DFT results

Formula & Space group & System & Method & Remark & ε_∞ & expt. \\
\hline
rock salt rubidium iodide & - & - & PBE & - & 2.71 & electronic permittivity 2.63 (NaCl type) \\
zinc blende silicon carbide & - & - & RPBE & - & 7.03 & electronic permittivity 6.52 \\
zinc-blende BP & F-43m & - & HSEsol & - & 8.40 & electronic permittivity 8.2 (zinc-blende) \\
rock-salt CsF & Fm-3m & - & LDA & - & 2.53 & electronic permittivity 2.16 (293 K) \\
weissbergite (thallium antimony sulfide) & P-1, #2 & - & B3LYP & it relaxed far from the starting structure & 5.77 & electronic permittivity 10.732 (300 K, refractive index dispersion) \\
CdCl2-type NiI2 & R-3m & - & B3LYP & it relaxed far from the starting structure & 3.71 & - \\
thortveitite-type manganese pyrophosphate & C2/m, #12 & - & revPBE & - & 3.36 & - \\
DyFeO3 & Pnma & on the r2SCAN structure & HSE06 & on the structure from r²SCAN & 4.99 & - \\
ceria (CeO2) & Fm-3m & on the r2SCAN structure & r2SCAN with independent particles and HSE06's gap & - & 5.74 & electronic permittivity 5.31 (fluorite) \\
Ba₂TbNbO₆ & I4/m, #87 & - & HSE06 & - & 4.22 & - \\
cubic barium stannate & - & - & PBEsol & - & 4.96 & electronic permittivity 3.39 (cubic perovskite, single crystal, melt-grown, ellipsometry) \\
strontium yttrium niobate & P2₁/c, #14 & - & revPBE+D3 & - & 4.56 & - \\
rock-salt CaO & Fm-3m & on the r2SCAN structure & r2SCAN with independent particles and G0W0's gap & - & 3.09 & electronic permittivity 3.28 (square of refractive index, labelled sodium D line) \\
orthorhombic tin monosulfide & Pnma, #62 & - & revPBE+D3 & - & 18.2 & electronic permittivity 14 (single crystal, along c, 300 K, oscillator fit to polarised far-infrared reflectivity) \\
orthorhombic germanium selenide & - & - & PBE+D3 & D3 may have made this false & 16.5 & - \\
Bi12GeO20 & I23 & on the r2SCAN+D4 structure & r²SCAN & - & 5.74 & - \\
barium zinc fluoride & Cmc2₁, #36 & - & HSE06 & - & 2.29 & - \\
cubic gallium arsenide & - & with r2SCAN cell and atomic positions & r2SCAN with independent particles and r2SCAN's gap & - & 11.7 & electronic permittivity 10.92 \\
cubic rubidium manganese fluoride & - & - & PBE+D3 & - & 2.67 & electronic permittivity 2.09 (single crystal, infrared reflectivity at room temperature) \\
double perovskite Ca₂AlTaO₆ & - & - & revPBE+D3 & - & 4.28 & - \\
scheelite-type barium tungstate & I4₁/a, #88 & with r2SCAN cell and atomic positions & r2SCAN with independent particles and HSE06's gap & - & 3.52 & - \\
celestine (strontium sulfate) & - & - & LDA & - & 2.93 & - \\
orthorhombic bismuth tantalate & - & - & HSE06 & - & 4.95 & - \\
Dy₃Ga₅O₁₂ garnet & - & - & HSE06 & - & 3.67 & - \\
monoclinic gallium telluride & C2/m, #12 & - & revPBE+D3 & - & 11.9 & electronic permittivity 6.2 \\
BaTe₄O₉ & C2/c, #15 & - & HSE06+D3 & - & 4.00 & - \\
ilmenite cobalt titanate & - & - & HSEsol & - & 5.28 & electronic permittivity 5.18 (ilmenite, single crystal, in the basal plane, 300 K, far-infrared reflectivity fit) \\
potassium trimolybdate & C2/c, #15 & - & B3LYP & - & 2.82 & - \\
calcium tungstate & I4₁/a, #88 & with r2SCAN cell and atomic positions & r2SCAN with spin-orbit coupling, by independent particles and with the shift to HSE06's gap & - & 3.90 & electronic permittivity 3.75 (scheelite, along c) \\
tetragonal spinel lithium zinc niobate & - & - & PBE+D3 & - & 4.55 & - \\
LiFePO4 & Pnma & - & PBE0 & - & 2.90 & - \\
NaBa4Sb3O12 & Im-3m & - & PBEsol & - & 4.42 & - \\